Calculations on hafnium indium carbide MAX phase with DFT (LDA) yield a longitudinal speed of sound of 4.90 km/s, a transverse speed of sound of 2.94 km/s and a Debye temperature of 378 K. Experiment gives it a Debye temperature of 330 K (211 MAX phase, calorimetric). Calculations on δ-cesium lead iodide with revPBE+D3 yield a lattice constant a of 10.517 Å, a lattice constant b of 4.768 Å and a lattice constant c of 17.926 Å. Experimentally, CsPbI3 (Pnma) has a = 10.45, b = 4.796, c = 17.76 Å (single crystal, 295 K, single-crystal X-ray diffraction, on the paper's own axes). With r2SCAN+D4, we obtain for EuZn2P2 in P-3m1 a net magnetic moment of 1.4 μB/atom. In the lab, it shows a saturation moment per atom of 1.4 μB (trigonal anti-La2O3 (CaAl2Si2) type, single crystal, in a saturating field, magnetisation versus field). Calculations on CdIn2S4 in Fd-3m with rVV10 yield a formation energy of -0.6 eV/atom.